DFT results

tungsten chromium boride WCrB8 (space group #12), (100) in-plane biaxial strain of -3% | LDA | electronic DOS in a window of about ±0.2 eV centered on the Fermi energy: 0.100 states/eV per atom
Hf5CN4 (space group #166), (0001) in-plane biaxial strain of -2.4% | MS2 | electronic DOS in a window of about ±0.2 eV centered on the Fermi energy: 0.270 states/eV per atom
intermetallic Pd2Mg3 (space group #164), at the lattice parameters of Pd2In3 | PBE | electronic DOS in a window of about ±0.2 eV centered on the Fermi energy: 0.388 states/eV per atom
hcp Cd (space group #194) | SCAN | electronic DOS in a window of about ±0.2 eV centered on the Fermi energy: 0.295 states/eV per atom
GeGa2Te4, sheet | PBEsol | electronic DOS in a window of about ±0.2 eV centered on the Fermi energy: 0.289 states/eV per atom
InAlPSb (space group #156), (10-10) in-plane biaxial strain of -2.4% | r2SCAN | electronic DOS in a window of about ±0.2 eV centered on the Fermi energy: 0.032 states/eV per atom | ΔE vs. the undeformed cell: 12.19 meV atom⁻¹ | average in-plane stress (tensile positive): -3.033 GPa
tantalum vanadium carbide Ta2VC3 (space group #71), (001) in-plane biaxial strain of -1.2% | PBE | electronic DOS in a window of about ±0.2 eV centered on the Fermi energy: 0.432 states/eV per atom | ΔE vs. the undeformed cell: 6.819 meV atom⁻¹ | average in-plane stress (tensile positive): -8.142 GPa
intermetallic AuAgCd2 (space group #225), at the lattice parameters of AuAgZn2 | PBEsol | electronic DOS in a window of about ±0.2 eV centered on the Fermi energy: 0.214 states/eV per atom | average Fermi velocity: 15.60 10⁵ m/s | modulus of rigidity (Hill average): 42.05 GPa | Young's modulus (Voigt–Reuss–Hill average): 120.0 GPa | single-crystal elastic constant C11: 274.7 GPa | single-crystal elastic constant C12: 269.5 GPa
manganese iron mercury germanide Mn2Fe4HgGe (space group #166) | PBE (remark: not the ground state) | electronic DOS in a window of about ±0.2 eV centered on the Fermi energy: 1.419 states/eV per atom | degree of spin polarisation around EF: -8.90 % | maximum spin magnetic moment on a single atom: 2.101 μ_B
hexagonal TaB2 | PBE | electronic DOS in a window of about ±0.2 eV centered on the Fermi energy: 0.342 states/eV per atom | average Fermi velocity: 8.579 10⁵ m/s | modulus of rigidity (Hill average): 200.1 GPa | Young's modulus (Voigt–Reuss–Hill average): 492.5 GPa | single-crystal elastic constant C11: 599.2 GPa | single-crystal elastic constant C12: 147.2 GPa [experimental value: shear modulus 228 GPa (powder), Young's modulus 551 GPa (powder)]
intermetallic Co2Ag3Cu (space group #10) | r2SCAN | electronic DOS in a window of about ±0.2 eV centered on the Fermi energy: 0.685 states/eV per atom | degree of spin polarisation around EF: -61.00 % | maximum spin magnetic moment on a single atom: 1.965 μ_B
intermetallic CoPtAl (space group #156) | WC | electronic DOS in a window of about ±0.2 eV centered on the Fermi energy: 0.824 states/eV per atom | average Fermi velocity: 3.289 10⁵ m/s | degree of spin polarisation around EF: -19.80 % | maximum spin magnetic moment on a single atom: 0.552 μ_B
molybdenum rhenium sulfide MoReS4 (space group #187) | r²SCAN+rVV10 | electronic DOS in a window of about ±0.2 eV centered on the Fermi energy: 0.552 states/eV per atom
Ti3V2CN4 (space group #166), -2.4% uniaxial strain parallel to [11-20] | PBEsol | electronic DOS in a window of about ±0.2 eV centered on the Fermi energy: 0.467 states/eV per atom
tantalum niobium nitride TaNb2N3 (space group #38), -1.5% uniaxial strain parallel to [100] | PBEsol | electronic DOS in a window of about ±0.2 eV centered on the Fermi energy: 0.101 states/eV per atom | ΔE vs. the undeformed cell: 6.125 meV atom⁻¹ | σ (uniaxial, tension positive): -11.98 GPa
manganese iron boride MnFeB2 (space group #26) | RPBE | electronic DOS in a window of about ±0.2 eV centered on the Fermi energy: 0.508 states/eV per atom | degree of spin polarisation around EF: -55.47 % | maximum spin magnetic moment on a single atom: 1.932 μ_B
strontium cadmium antimonide SrCd2Sb2 (space group #164), (10-10) in-plane biaxial strain of +0.75% | PBE | electronic DOS in a window of about ±0.2 eV centered on the Fermi energy: 0.029 states/eV per atom | ΔE vs. the undeformed cell: 0.562 meV atom⁻¹ | average in-plane stress (tensile positive): 0.519 GPa
Pd2RuNiGe2 (space group P-6m2), at 2.5 GPa | PBEsol | electronic DOS in a window of about ±0.2 eV centered on the Fermi energy: 0.546 states/eV per atom
V2OTeI2 (space group #25) | PBEsol | electronic DOS in a window of about ±0.2 eV centered on the Fermi energy: 0.924 states/eV per atom
TiHfCN (space group #123), (100) in-plane biaxial strain of -0.8% | r2SCAN | electronic DOS in a window of about ±0.2 eV centered on the Fermi energy: 0.289 states/eV per atom | average Fermi velocity: 6.846 10⁵ m/s | ΔE vs. the undeformed cell: 2.822 meV atom⁻¹ | average in-plane stress (tensile positive): -5.080 GPa
Nb2V2CN3 (space group #44), -3% uniaxial strain parallel to [001] | LDA+SOC | electronic DOS in a window of about ±0.2 eV centered on the Fermi energy: 0.484 states/eV per atom
intermetallic MgHfTa2 (space group #25), 8 GPa | PBEsol | electronic DOS in a window of about ±0.2 eV centered on the Fermi energy: 0.909 states/eV per atom
intermetallic LiGa3 (space group #221) | rev-vdW-DF2 | electronic DOS in a window of about ±0.2 eV centered on the Fermi energy: 0.377 states/eV per atom | modulus of rigidity (Hill average): 18.32 GPa | Young's modulus (Voigt–Reuss–Hill average): 48.62 GPa | single-crystal elastic constant C11: 78.09 GPa | single-crystal elastic constant C12: 31.15 GPa | single-crystal elastic constant C44: 15.51 GPa
intermetallic LiMg2Pt (space group #225) | r2SCAN | electronic DOS in a window of about ±0.2 eV centered on the Fermi energy: 0.352 states/eV per atom | average Fermi velocity: 8.576 10⁵ m/s
intermetallic CoCuAl4 (space group #166) | PBE | electronic DOS in a window of about ±0.2 eV centered on the Fermi energy: 0.485 states/eV per atom
intermetallic Ti2CuAl (space group #47), sheared by +1.5% between the [001] and [100] axes | PBEsol | electronic DOS in a window of about ±0.2 eV centered on the Fermi energy: 0.962 states/eV per atom | ΔE vs. the undeformed cell: 0.462 meV atom⁻¹ | tangential stress: 0.657 GPa
SnP (space group P63/mmc), started as NiAs type | LDA (remark: doubtful) | electronic DOS in a window of about ±0.2 eV centered on the Fermi energy: 0.235 states/eV per atom
CoPdGeSi (space group #25) | MS2 (remark: doubtful) | electronic DOS in a window of about ±0.2 eV centered on the Fermi energy: 0.490 states/eV per atom
yttrium aluminum arsenide YAlAs2 (space group #123), at the lattice parameters of ScAlAs2 | WC (remark: doubtful) | electronic DOS in a window of about ±0.2 eV centered on the Fermi energy: 0.209 states/eV per atom
lead silicide Pb3Si5 (space group #25), -1% uniaxial strain parallel to [100] | PBE | electronic DOS in a window of about ±0.2 eV centered on the Fermi energy: 0.236 states/eV per atom
Pt3S2Se4 (space group #8), -1% uniaxial strain parallel to [001] | PBE | electronic DOS in a window of about ±0.2 eV centered on the Fermi energy: 0.173 states/eV per atom
cubic perovskite CaNbO3, at the lattice parameters of SrNbO3 | PBE | electronic DOS in a window of about ±0.2 eV centered on the Fermi energy: 0.258 states/eV per atom